Calculated properties

PET-OMat-S+D3(BJ) (machine-learned potential) run on Al4AsP3 (Amm2) (remark: without LO-TO splitting) finished: highest Γ-point phonon frequency = 434 cm^-1
SevenNet-0 (machine-learned potential) run on Ta4FeCo (I422), +3% shear strain between [110] and [001] finished: E_strained − E_unstrained = 1.966 meV atom⁻¹, shear stress τ = 1.352 GPa
DFT-r2SCAN run on ZrAuIn (P63/mmc) finished: DOS near E_F (about ±0.2 eV) = 0.320 states/eV per atom, direction-averaged Drude plasma frequency = 3.759 eV, free-carrier plasma energy in the ab plane = 3.816 eV, intraband plasma frequency ω_p (E ∥ c) = 3.643 eV, bulk resistivity × MFP, directional mean = 21.68 10⁻¹⁶ Ω m², in-plane ρλ product = 20.46 10⁻¹⁶ Ω m²
MS-B86bl run on MgCd5S2Te4 (P3m1), 6 GPa finished: calculated band gap = 0.58 eV
DFT-PBEsol run on Hf4ZnGaN2 (P-6m2) (remark: without LO-TO splitting) finished: highest Γ-point phonon frequency = 553 cm^-1
DFT-r2SCAN run on lutetium(III) sulfide (Lu2S3) (P21/m) finished: Γ-point frequency of the computational cell's topmost phonon branch = 329.3 cm^-1
r²SCAN+D3(BJ) run on monoclinic NO2 (P21/c), at 6 GPa (remark: doubtful) finished: unit-cell parameter b = 4.243 Å, avg. NN distance r_NN = 1.182 Å, smallest first-neighbour distance of nitrogen = 1.181 Å, longest N–X distance (X = first-shell neighbor) = 1.183 Å, relative change in volume ΔV/V_0 = -20.78 % [lab value: NO2 (P21/c): a = 5.917, b = 4.758 Å (diffraction, on the paper's own axes)]
DFT-r2SCAN run on stannite Cu2ZnGeSe4 (I-42m) finished: ΔE_f = -0.43 eV/atom
DFT-r2SCAN run on TiNbVBi (I4/mmm), +0.5% biaxial strain parallel to (100) finished: volume per atom = 18.3 A^3/atom
DFT (LDA) run on La2Al2Se3S (Pm) (remark: doubtful: it includes the strain energy of another functional's geometry) finished: ΔE_f = -1.40 eV/atom
OFR2 run on Fr2LuAgBr6 (Fm-3m) finished: volume per atom = 33.7 A^3/atom
PET-OMAD-S (machine-learned potential) run on Hf2N2S (P63/mmc) finished: ΔE_f = -1.90 eV/atom